* monoclinic Cd₃AlGa₂Sb₃Te₃ (No. 8): HSE06 density ρ 5.423 g/cm3, nearest-neighbor distance averaged over all atoms 2.706 Å, unit-cell edge length a 7.714 Å, cell length b 13.36 Å, cell length c 7.871 Å, ∠(a, c) of the conventional cell 109.1 deg
* rhombohedral ordered Zr₀.₅Ti₀.₅Sb (No. 166): r2SCAN density ρ 6.801 g/cm3, nearest-neighbor distance averaged over all atoms 2.830 Å, unit-cell edge length a 4.043 Å, cell length c 19.80 Å, average of the 6 shortest interatomic distances from the Sb site 2.860 Å
* Ti3Pd (Pm-3n): r2SCAN density ρ 6.482 g/cm3, nearest-neighbor distance averaged over all atoms 2.595 Å, unit-cell edge length a 5.041 Å, mean interatomic distance between palladium and its 12 nearest neighbouring atoms 2.818 Å [expt.: a = 5.055 Å (A15)]
* Rb2CsNbS4 (I-42m): PBEsol density ρ 2.721 g/cm3, nearest-neighbor distance averaged over all atoms 2.659 Å, unit-cell edge length a 7.316 Å, cell length c 11.97 Å, avg. 1NN shell distance (S site) 2.277 Å
* CdHfO3 (R-3): r2SCAN density ρ 8.567 g/cm3, nearest-neighbor distance averaged over all atoms 2.081 Å, unit-cell edge length a 5.518 Å, cell length c 14.95 Å, average of the 6 shortest interatomic distances from the Hf site 2.097 Å
* cubic Li₆OTe₂ (No. 225): HSE06 density ρ 3.328 g/cm3, nearest-neighbor distance averaged over all atoms 2.112 Å, unit-cell edge length a 8.547 Å, avg. 1NN shell distance (Li site) 1.848 Å
* orthorhombic Cs₂InAs (No. 38): HSE06 density ρ 4.231 g/cm3, nearest-neighbor distance averaged over all atoms 3.275 Å, unit-cell edge length a 4.347 Å, cell length b 5.810 Å, cell length c 14.16 Å, average of the 2 shortest interatomic distances from the As site 2.712 Å
* tetragonal Y₄Sn₂N (No. 139): r2SCAN density ρ 5.731 g/cm3, nearest-neighbor distance averaged over all atoms 2.642 Å, unit-cell edge length a 4.689 Å, cell length c 16.00 Å, average of the 9 shortest interatomic distances from the Sn site 3.281 Å
* Sr4AsP (Cmcm): r2SCAN density ρ 3.947 g/cm3, nearest-neighbor distance averaged over all atoms 3.143 Å, unit-cell edge length a 6.782 Å, cell length b 16.69 Å, cell length c 6.785 Å, average of the 9 shortest interatomic distances from the P site 3.342 Å
* tetragonal WSe₂O (No. 123): r2SCAN density ρ 6.445 g/cm3, nearest-neighbor distance averaged over all atoms 2.178 Å, mean interatomic distance between oxygen and its 2 nearest neighbouring atoms 1.883 Å, mean interatomic distance between selenium and its 2 nearest neighbouring atoms 2.474 Å
* orthorhombic TiWPtCu (No. 47): r2SCAN density ρ 14.08 g/cm3, nearest-neighbor distance averaged over all atoms 2.702 Å, unit-cell edge length a 3.762 Å, cell length b 3.880 Å, cell length c 3.962 Å, average of the 12 shortest interatomic distances from the W site 2.736 Å
* monoclinic ordered LuAl₀.₅In₀.₅O₃ (No. 14): r2SCAN density ρ 8.707 g/cm3, nearest-neighbor distance averaged over all atoms 1.992 Å, unit-cell edge length a 5.242 Å, cell length b 5.565 Å, cell length c 9.288 Å, ∠(a, c) of the conventional cell 124.2 deg
* cubic SiAs₂: r2SCAN density ρ 5.323 g/cm3, nearest-neighbor distance averaged over all atoms 2.447 Å, unit-cell edge length a 6.055 Å, average nearest-neighbor distance for arsenic atoms 2.405 Å [expt.: a = 6.023 Å (diffraction); SiAs2 (Pbam): density 4.3 g/cm³]
* CaZn2AlGa (F222): PBEsol density ρ 4.814 g/cm3, nearest-neighbor distance averaged over all atoms 2.626 Å, mean interatomic distance between aluminum and its 8 nearest neighbouring atoms 2.722 Å, mean interatomic distance between gallium and its 8 nearest neighbouring atoms 2.722 Å
* orthorhombic GeS (No. 62): r²SCAN+rVV10 density ρ 4.124 g/cm3, nearest-neighbor distance averaged over all atoms 2.423 Å, unit-cell edge length a 10.58 Å, cell length b 3.606 Å, cell length c 4.421 Å, mean interatomic distance between sulfur and its 3 nearest neighbouring atoms 2.429 Å [expt.: density 4.24 g/cm³ (orthorhombic), a = 10.494, b = 3.642, c = 4.305 Å (orthorhombic layered, single crystal, 300 K, single-crystal XRD, on the paper's own axes)]
* tetragonal CaZn₄Te₅ (No. 119): r2SCAN density ρ 4.993 g/cm3, nearest-neighbor distance averaged over all atoms 2.698 Å, unit-cell edge length a 4.400 Å, cell length c 32.29 Å, average of the 4 shortest interatomic distances from the Te site 2.735 Å
* Pb3SnSe2Te2 (R3m): PBEsol density ρ 7.916 g/cm3, nearest-neighbor distance averaged over all atoms 3.073 Å, unit-cell edge length a 4.407 Å, cell length c 43.16 Å, average of the 6 shortest interatomic distances from the Sn site 3.069 Å
* trigonal Ge₃S₂Se₂Te₂ (No. 156): r²SCAN+rVV10 density ρ 5.501 g/cm3, nearest-neighbor distance averaged over all atoms 2.576 Å, unit-cell edge length a 3.548 Å, cell length c 19.24 Å, avg. 1NN shell distance (Ge site) 2.570 Å
* trigonal Sc₂Zr₃N₄ (No. 164): r2SCAN density ρ 5.896 g/cm3, nearest-neighbor distance averaged over all atoms 2.257 Å, unit-cell edge length a 3.228 Å, cell length c 13.09 Å, avg. 1NN shell distance (Zr site) 2.271 Å
* monoclinic CaPbS₂ (No. 12): PBEsol density ρ 5.343 g/cm3, nearest-neighbor distance averaged over all atoms 2.841 Å, unit-cell edge length a 17.80 Å, cell length b 4.069 Å, cell length c 8.227 Å, ∠(a, c) of the conventional cell 103.0 deg
* delafossite CuGaO₂ (No. 166): r2SCAN density ρ 6.302 g/cm3, nearest-neighbor distance averaged over all atoms 1.884 Å, unit-cell edge length a 2.966 Å, cell length c 17.15 Å, min. NN distance for Cu 1.850 Å [expt.: density 6.034 g/cm³ (X-ray), a = 2.97, c = 17.17 Å (3-layer polytype, powder)]
* monoclinic Ge₂TiF₈ (No. 12): rVV10 density ρ 3.563 g/cm3, nearest-neighbor distance averaged over all atoms 1.915 Å, unit-cell edge length a 9.593 Å, cell length b 7.181 Å, cell length c 4.909 Å, ∠(a, c) of the conventional cell 108.0 deg
* tetragonal ordered Cd₀.₅Mg₀.₅S₀.₅Se₀.₅ (No. 115): r2SCAN density ρ 4.004 g/cm3, nearest-neighbor distance averaged over all atoms 2.525 Å, unit-cell edge length a 4.188 Å, cell length c 11.72 Å, average of the 4 shortest interatomic distances from the Mg site 2.515 Å
* Ta3Nb5Au2 (Amm2): r2SCAN density ρ 13.07 g/cm3, nearest-neighbor distance averaged over all atoms 2.816 Å, unit-cell edge length a 3.473 Å, cell length b 4.433 Å, cell length c 23.13 Å, mean interatomic distance between tantalum and its 14 nearest neighbouring atoms 3.046 Å